Ta<sub>5</sub>Al<sub>2</sub>C<sub>3</sub> [#166] by PET-OMat-S (machine-learned potential) => formation energy per atom -0.6 eV/atom
AuAlCl<sub>4</sub> [#12] by SevenNet-0 (machine-learned potential) (remark: doubtful: it includes the strain energy of another functional's geometry) => formation energy per atom -1.0 eV/atom
AlGa<sub>3</sub>AsP<sub>3</sub> [#160] by GGA-PBE => formation energy per atom -0.4 eV/atom
Cu<sub>2</sub>SbCl [#156] by PBE+D3(BJ) => formation energy per atom 0.0 eV/atom
Al<sub>2</sub>NP [#156] by DFT-LDA => formation energy per atom -0.9 eV/atom
Al3As2Sb [I-4m2] by r²SCAN => formation energy per atom -0.5 eV/atom
rock-salt InP [Fm-3m] by GGA-PBEsol => formation energy per atom 0.0 eV/atom [expt.: InP (F-43m): formation enthalpy = -88.7 kJ/mol (298 K)]
Sc2InN3 [C2/m] by GGA-PBE => formation energy per atom -1.1 eV/atom
Ti4BNS2 [P-3m1] by GGA-PBE (remark: doubtful: it includes the strain energy of another functional's geometry) => formation energy per atom -1.3 eV/atom
TiZrSe4 [Imma] by PET-MAD-S 1.6 (machine-learned potential) => formation energy per atom -1.4 eV/atom
Sn<sub>4</sub>S<sub>7</sub>Se [#156] by PBE+D3(BJ) => formation energy per atom -0.5 eV/atom
FeTaS<sub>4</sub> [#187] by rev-vdW-DF2 => formation energy per atom -0.8 eV/atom
Ce<sub>2</sub>YScO<sub>6</sub> [#156] by r²SCAN (remark: doubtful: it includes the strain energy of another functional's geometry) => formation energy per atom -3.7 eV/atom
PtAg [P63/mmc] by GGA-PBEsol => formation energy per atom 0.0 eV/atom
Pb<sub>2</sub>ZrTiO<sub>6</sub> [#99] by r²SCAN (remark: doubtful: it includes the strain energy of another functional's geometry) => formation energy per atom -2.7 eV/atom
NbCu [#166] by DFT-LDA (remark: doubtful: it includes the strain energy of another functional's geometry) => formation energy per atom 0.3 eV/atom
Ir2Sb [Fm-3m] by r²SCAN => formation energy per atom 0.1 eV/atom
LiCaAlP<sub>2</sub> [#47] by DFT-LDA => formation energy per atom -0.3 eV/atom
γ-Si<sub>3</sub>N<sub>4</sub> [#227] by revPBE (remark: doubtful: it includes the strain energy of another functional's geometry) => formation energy per atom -0.7 eV/atom [expt.: formation enthalpy = -776 kJ/mol (powder, oxide melt drop solution calorimetry)]
Ta<sub>2</sub>W<sub>2</sub>Ge<sub>3</sub>Si<sub>5</sub> [#6] by PET-OMAD-S (machine-learned potential) => formation energy per atom -0.3 eV/atom
Nb<sub>4</sub>CoSi [#124] by GGA-PBEsol => formation energy per atom -0.4 eV/atom
Sn<sub>2</sub>SiC [#187] by r2SCAN+rVV10 => formation energy per atom 1.4 eV/atom
Na<sub>3</sub>CuBr<sub>4</sub> [#215] by PW91 => formation energy per atom -1.4 eV/atom
Cd<sub>3</sub>ZnTe<sub>4</sub> [#8] by PET-MAD-S 1.6 (machine-learned potential) => formation energy per atom -0.6 eV/atom